ReTiMoS6 [P3m1] / r2SCAN+rVV10 / DOS within ~0.2 eV of EF: 0.363 states/eV per atom / highest spin magnetic moment among all atomic sites: 0.384 μB
CaZnGeH [P4/nmm] / HSE / DOS within ~0.2 eV of EF: 0.253 states/eV per atom
Ga4NP2Bi [Pmm2] / HSE / DOS within ~0.2 eV of EF: 0.155 states/eV per atom
HfZrCrMo3 [R3m] / r2SCAN+rVV10 (remark: doubtful: the average over energy may be far from the value at the Fermi level itself, and can even change the other way) / DOS within ~0.2 eV of EF: 0.534 states/eV per atom
Nb7Au [P4/mmm], under an applied pressure of 4 GPa / GGA-PBEsol / DOS within ~0.2 eV of EF: 0.869 states/eV per atom
Hf2ZrRh [P4/mmm] / rMGGAC / DOS within ~0.2 eV of EF: 0.909 states/eV per atom
β-molybdenum monoboride [Cmcm], biaxially strained by +2.4% in the (100) plane / WC / DOS within ~0.2 eV of EF: 0.479 states/eV per atom / average electron speed at the Fermi level: 5.672 10⁵ m/s
Ga3AlBi3N [Pmm2] / r2SCAN+rVV10 / DOS within ~0.2 eV of EF: 0.300 states/eV per atom
BaMgAl [I4/mmm], -2% uniaxial strain along [110] / GGA-PBEsol / DOS within ~0.2 eV of EF: 0.705 states/eV per atom / ΔE vs. the undeformed cell: 1.609 meV/atom / uniaxial stress σ (positive in tension): -0.842 GPa
La2PdCu [Amm2] / GGA-PBEsol / DOS within ~0.2 eV of EF: 1.027 states/eV per atom / average electron speed at the Fermi level: 3.065 10⁵ m/s / G_Hill: 13.78 GPa / Hill-averaged Young's modulus: 38.42 GPa / VRH Poisson's ratio: 0.394 / polycrystalline P-wave velocity: 3.214 km s⁻¹
CoNi2Ga [P4/mmm] / PBEsol+SOC / DOS within ~0.2 eV of EF: 1.195 states/eV per atom / highest spin magnetic moment among all atomic sites: 1.323 μB / largest absolute orbital contribution to an atom's magnetic moment: 0.103 μB
Sc3Ru3Ge2Si [P-62m] / DFT-LDA / DOS within ~0.2 eV of EF: 0.318 states/eV per atom
tantalum digermanide [I4/mmm] / HISS / DOS within ~0.2 eV of EF: 0.204 states/eV per atom / average electron speed at the Fermi level: 10.46 10⁵ m/s
MnPb2 [I4/mcm], +1.5% shear deformation between [110] and [001] / MS1 / DOS within ~0.2 eV of EF: 0.545 states/eV per atom / highest spin magnetic moment among all atomic sites: 4.025 μB
LuTiGe [P4/nmm] / DFT-LDA / DOS within ~0.2 eV of EF: 0.884 states/eV per atom
rutile iridium(IV) oxide, +3.38% shear deformation between [100] and [001] / r2SCAN+D3(BJ)-ATM / DOS within ~0.2 eV of EF: 0.478 states/eV per atom / ΔE vs. the undeformed cell: 4.392 meV/atom / shearing stress: 3.938 GPa
YCdGa [P6_3mc], under an applied pressure of 4 GPa / r²SCAN / DOS within ~0.2 eV of EF: 0.134 states/eV per atom
D019 titanium trialuminide / GGA-PBEsol / DOS within ~0.2 eV of EF: 0.616 states/eV per atom / G_Hill: 72.84 GPa / Hill-averaged Young's modulus: 178.9 GPa / energy relative to the I4/mmm phase: 79.03 meV/atom / VRH Poisson's ratio: 0.228 / polycrystalline P-wave velocity: 7.744 km s⁻¹; vs lab value: TiAl3 (D0_22, I4/mmm): Young's modulus 215.7 GPa; TiAl3 (tI8, I4/mmm): shear modulus 93 GPa (polycrystal, average of single-crystal constants); TiAl3 (I4/mmm): Poisson's ratio 0.16 (single crystal)
HfRh6Ga [P4/mmm] / MS0 / DOS within ~0.2 eV of EF: 0.681 states/eV per atom
V4AuGa [Cmmm] / AM05 / DOS within ~0.2 eV of EF: 1.193 states/eV per atom
BaLaZn2Sb2 [P-3m1] / vdW-DF3-opt2 / DOS within ~0.2 eV of EF: 0.587 states/eV per atom
Nb5Al [Cmmm] / vdW-DF-cx / DOS within ~0.2 eV of EF: 0.882 states/eV per atom
delta-AuSn / r²SCAN / DOS within ~0.2 eV of EF: 0.311 states/eV per atom / average electron speed at the Fermi level: 11.87 10⁵ m/s / Drude plasma energy ħω_p averaged over directions: 7.427 eV / free-carrier plasma energy in the ab plane: 7.623 eV / ωp ∥ c: 7.017 eV / ρ0λ averaged over transport directions: 11.18 10⁻¹⁶ Ω m²
V2Os [P-3m1], in the Nb2Os lattice / SCAN / DOS within ~0.2 eV of EF: 0.619 states/eV per atom